DFT results

* Pd$_{5}$Tl [P$\bar{6}$2m]: DFT (r2SCAN) mass density 12.75 g/cm³, ΔE vs. competing phases 14 meV per atom, cohesive energy E$_{c}$ 3.91 eV atom⁻¹, DOS at the Fermi level 0.74 per eV per atom
* SrBiF$_{6}$ [Cmme]: DFT (PBEsol) net magnetic moment μ 0.00 Bohr magnetons per atom
* Ni$_{2}$Se [Fm$\bar{3}$m]: DFT (PBE) bulk modulus K 120 GPa
* BaAu$_{3}$Al$_{2}$ [P6/mmm], non-spin-polarized: DFT (r2SCAN) mass density 10.07 g/cm³, cohesive energy E$_{c}$ 3.84 eV atom⁻¹, DOS at the Fermi level 0.405 per eV per atom
* CaCo$_{2}$O$_{4}$ [P2/m], non-spin-polarized: r2SCAN+U modulus of elasticity in shear 98.3 GPa, modulus of elasticity in tension 246 GPa
* VRuAs [P4/nmm]: DFT (r2SCAN) E$_{form}$ -0.36 eV atom⁻¹
* Be$_{3}$HCl$_{5}$ [Cc]: r2SCAN+rVV10 atomic volume 21.1 A^3/atom
* Sn [Cmce]: DFT (r2SCAN) atomic volume 34.6 A^3/atom [experiment: Sn (I41/amd): volume 27.05 Å³/atom (diffraction)]